First-principles data

Cr2I2ClBr3, atomically thin sheet, biaxial in-plane strain ε = +1%
functional: r²SCAN
⟨d_NN⟩: 2.520 angstrom
thickness d from the bottommost to the topmost atom: 3.102 angstrom
minimum distance from Cl to its nearest neighbors: 2.382 angstrom
distance from Cl to its farthest first-shell neighbor: 2.382 angstrom

Cu2O [Pn-3m]
functional: HSE06+D3(BJ)
calculated minimum vertical band gap: 1.947 eV
experiment: band gap = 2.2 eV (0 K)

tantalum niobium oxide TaNbO5 [Immm, No. 71], under an applied pressure of 1.5 GPa
functional: GGA-PBE
cell parameter a: 3.851 angstrom
length of lattice vector b: 7.752 angstrom
cell length c: 13.12 angstrom
density ρ: 5.999 g/cm^3
⟨d_NN⟩: 1.937 angstrom
minimum distance from O to its nearest neighbors: 1.904 angstrom

alpha-quartz-type BeF2, (0001) in-plane biaxial strain of +1.5%
functional: MACE-MPA-0+D3(BJ) (machine-learned potential)
average volume per atom: 12.0 Å³/atom
experiment: unstrained BeF2 (P3121): volume = 11.21 Å³/atom (100 K, diffraction)

Li2FeNi3O8 [R-3m]
functional: MACE-MPA-0 (machine-learned potential)
average volume per atom: 9.8 Å³/atom

lanthanum scandium aluminum oxide La2ScAlO6 [P4/mmm, No. 123], under an applied pressure of 2.5 GPa
functional: GGA-PBEsol
average volume per atom: 11.8 Å³/atom

CdCl2-type MgCl2
functional: PBE+D3(BJ)
electron effective mass m*: 0.38 m_0

tantalum titanium silicide TaTi3Si4 [Pmmm, No. 47]
functional: GGA-PBE
N(E) within ~0.2 eV of E_F: 0.596 states/eV per atom

GaAl3P2As2 [Pm, No. 6], +2.4% axial strain along [001] at fixed cross-section
functional: DFT-LDA
reciprocal of the direction-averaged inverse hole effective mass: 0.234 m_0

In2Ga2AlN5 [Imm2], +1% biaxial strain in the (001) plane
functional: MACE-MPA-0 (machine-learned potential)
elastic strain energy: 1.446 meV per atom
mean in-plane stress (negative in compression): 1.754 GPa

cubic BaCl2 [Fm-3m, No. 225], uniaxial strain ε = +1.5% along [001]
functional: B3PW91
calculated minimum vertical band gap: 7.398 eV

tantalum niobium carbide Ta3Nb2C5 [R-3m, No. 166], (0001) in-plane biaxial strain of +1%
functional: GGA-PBEsol
out-of-plane strain normal to (0001): -0.720 %

Ag2Cu2PF [P4mm], at 10 GPa
functional: optB88-vdW
N(E) within ~0.2 eV of E_F: 0.219 states/eV per atom

α-quartz SiO2 [P3121]
functional: PBE+D4
remark: doubtful
reciprocal of the direction-averaged inverse hole effective mass: 3.528 m_0

Mn3CoNi8 intermetallic [P4/mmm, No. 123], +3.38% [001]/[100] shear strain
functional: MEAM (force field)
elastic strain energy: 3.716 meV per atom
shear stress σ_s: 3.128 GPa

Fe3Co2Pd [P-3m1]
functional: SevenNet-0 (machine-learned potential)
G_VRH: 52.12 GPa
Young's modulus E in the Hill approximation: 139.5 GPa
elastic stiffness c11: 227.8 GPa
elastic stiffness c12: 108.4 GPa
elastic stiffness c13: 76.60 GPa
elastic stiffness c33: 319.9 GPa

SnGeSiN4 [Cm, No. 8]
functional: PET-OMat-S+D3(BJ) (machine-learned potential)
lowest zone-centre optic mode frequency (negative when imaginary): 105.2 cm⁻¹

CsBiO2 [C2/c]
functional: PBEsol0
calculated band gap E_g: 4.03 eV

gallium aluminum phosphide Ga7AlP8 [P3m1, No. 156]
functional: GGA-PBEsol
ΔE_f: -0.42 eV atom⁻¹

lead mercury selenide PbHgSe2, atomically thin sheet, biaxial in-plane strain ε = +1.5%
functional: DFT-LDA
remark: doubtful
VBM depth below vacuum: 5.96 eV

W4Ag intermetallic [Fmmm, No. 69], (001) in-plane biaxial strain of -1.2%
functional: GGA-PBE
cell parameter a: 3.142 angstrom
length of lattice vector b: 4.420 angstrom
cell length c: 23.33 angstrom
density ρ: 17.29 g/cm^3
⟨d_NN⟩: 2.711 angstrom
minimum distance from Ag to its nearest neighbors: 2.711 angstrom

tungsten molybdenum oxide W3MoO12 [I4mm, No. 107], uniaxial strain ε = -1% along [110]
functional: DFT-LDA
remark: doubtful
reciprocal of the direction-averaged inverse hole effective mass: 1.634 m_0

Na4PtO4 [I4/m]
functional: GGA-PBEsol
N(E) within ~0.2 eV of E_F: 1.028 states/eV per atom

zirconium molybdenum sulfide ZrMoS4 [P-6m2, No. 187], (0001) in-plane biaxial strain of +3%
functional: vdW-DF2
remark: doubtful
N(E) within ~0.2 eV of E_F: 0.164 states/eV per atom